First-principles data

crystal; space group; case; method; atomic volume [Å³/atom]; measured
LiTiNO; Pmmn; -; PBEsol; 9.0; -
ZrAsSe; Immm, orthorhombic; -; MACE-MPA-0 (machine-learned potential); 21.0; -
NiPtAl2; P4/mmm, tetragonal; -; MACE-MPA-0 (machine-learned potential); 13.4; -
Mg3GaO; Pm-3m, cubic; -; r²SCAN; 15.2; -
La2Ag3AuSi4; C222, orthorhombic; at 1.5 GPa; PET-MAD-S 1.6 (machine-learned potential); 19.2; -
AlGeSb; R-3m, rhombohedral; -; SG4; 27.3; -
Cd6MgTe7; R3m, rhombohedral; -; PBEsol; 34.1; -
ordered Cs0.5Rb0.5O; C2221, orthorhombic; -; MACE-MPA-0 (machine-learned potential); 26.3; -
TaW2C2; C2/m, monoclinic; -; r²SCAN; 11.9; -
K2CdThTe2S2; P2/m; -; PBEsol; 31.2; -
SrPt2ZnAl; I-4m2; -; MACE-MPA-0 (machine-learned potential); 20.3; -
NiAs-type MgSe; -; -1.5% biaxial strain in the (0001) plane; MS0; 20.0; -
GaAl2N3; I-4m2; -1% biaxial strain in the (001) plane; PBEsol; 10.7; -
LaRhSi3; Fmm2, orthorhombic; -; r²SCAN; 18.0; -
Sr2CuAuO4; P4/mmm, tetragonal; -; PBEsol; 14.9; -
Hf5Ni3; P4/mmm; -; r²SCAN; 17.4; -
Cu8Ag; I4/mmm, tetragonal; -; EAM (force field); 12.6; -
CuAlSn2O6; R3, rhombohedral; at 8 GPa; HSE06; 10.4; -
D022 VAl3; I4/mmm; -; HSE06; 14.4; -
Al3BP3Sb; P3m1; -; r²SCAN+SOC; 20.2; -
2H-SiC; P63mc; -0.75% biaxial strain in the (11-20) plane; r²SCAN+rVV10; 10.2; unstrained SiC (P63mc): volume 10.34 Å³/atom (diffraction)
NaRuF6; R-3, rhombohedral; -; AM05; 15.3; -
Mg4RhCu; P4/mmm; -; PBEsol; 17.0; -
Sc6InBi2S3; C2/m, monoclinic; -; MACE-MPA-0 (machine-learned potential); 21.5; -